Simulation summary

With DD-RSH-CAM, we obtain for rhombohedral BiNaSTe (No. 160) a computed band gap of 2.0 eV.
With LDA, we obtain for Ta4Nb3W (P4/mmm) a density of states within about 0.2 eV of the Fermi level of 1.292 states/eV per atom.
With LDA, we obtain for cubic ZnInTlMgF6 (No. 216) a formation energy of -2.5 eV/atom.
Calculations on Li2TeIBr5 (Cm) (-2% uniaxial strain along [100]) with PET-OMat-S+D3(BJ) (machine-learned potential) yield a lowest optical phonon at the zone centre (negative if imaginary) of 63.43 cm⁻¹.
Calculations on tetragonal Mg2LaBa (No. 123) with MS0 yield a volume of 35 Å³/atom.
Calculations on orthorhombic Co3Sr2O5 (No. 71) with PBEsol yield a density of states within about 0.2 eV of the Fermi level of 0.886 states/eV per atom, a spin polarisation near the Fermi level of -71.55 % and a largest spin moment on one atom of 2.172 μB.
With PBEsol+SOC, we obtain for LuGdO4 (Cm) a largest spin moment on one atom of 6.733 μB and a largest orbital moment on one atom, in size of 0.016 μB.
Calculations on triclinic Al2Be2Si2P5N (No. 1) with PBEsol (remark: doubtful: differences from other cells or methods may come from unequal k-meshes, smearings or other settings) yield a mean electronic relative permittivity of 9.999.
With HSE06, we obtain for BiO2 (C2/c) (remark: doubtful: this method may have relaxed the cell to another structure than the given one; without LO-TO splitting) a highest zone-center phonon of 699 cm-1.
Calculations on rhombohedral AlGa3InP5 (No. 160) with rev-vdW-DF2 yield an electron effective mass of 0.12 m_e.
Calculations on orthorhombic Ti2CSi (No. 31) with MS1 yield a volume of 12 Å³/atom.
Calculations on Si2SO3 (C2) with HSE06+BSE yield a binding energy of the lowest direct exciton of 1.244 eV, an energy of the lowest bright exciton of 5.196 eV and a refractive index at 589 nm with excitons of 1.800.
Calculations on Cd4SSe3 (R3m) (-2% biaxial strain in the (0001) plane) with PET-OMat-S (machine-learned potential) yield an energy relative to the unstrained cell of 5.926 meV/atom and a mean in-plane stress, positive in tension of -1.687 GPa.
With HSE12s, we obtain for hexagonal AlSe (aluminum monoselenide) (No. 194) (remark: doubtful: it includes the strain energy of another functional's geometry) an energy relative to the R3m structure of 488.8 meV/atom.
Calculations on monoclinic AuAg3C4N4S4 (No. 6) with HSE06 yield a formation energy of 0.3 eV/atom.
Calculations on Al4Sb3As (P21) with PET-OMAD-S+D3(BJ) (machine-learned potential) yield a bulk modulus of 58 GPa.
With HSE06, we obtain for tetragonal CaCo2SiSn (No. 107) a volume of 17 Å³/atom.
Calculations on rhombohedral Ge5SSe2Te2 (No. 166) with PBEsol (remark: without LO-TO splitting) yield a highest zone-center phonon of 218 cm-1.
Calculations on Pt2Mo-type Ni2V (+3% [001] uniaxial strain) with vdW-DF3-opt2 yield a volume of 11 Å³/atom. In experiments on unstrained Ni2V (Immm), the volume is 11.57 Å³/atom (diffraction).
With r²SCAN, we obtain for HfSe (P63/mmc) a density of states within about 0.4 eV of the Fermi level of 0.294 states/eV per atom.
Calculations on orthorhombic Ni4CoMn (No. 25) with r²SCAN yield a lattice constant a of 2.537 Å, a lattice constant b of 3.470 Å, a density of 8.684 g/cm³, a mean distance to the nearest neighbour of 2.466 Å and a mean distance from Mn to its 12 nearest neighbours of 2.535 Å.
With HSE06, we obtain for hexagonal Zr3C2S (No. 194) (remark: doubtful: it includes the strain energy of another functional's geometry) a formation energy of -1.4 eV/atom.
Calculations on monoclinic CdLiKS2 (No. 13) with MACE-MPA-0 (machine-learned potential) yield a volume of 28 Å³/atom.
Calculations on AuSnSb2 (Cmmm) (at 2 GPa) with PBEsol (remark: doubtful) yield a density of states within about 0.2 eV of the Fermi level of 0.440 states/eV per atom.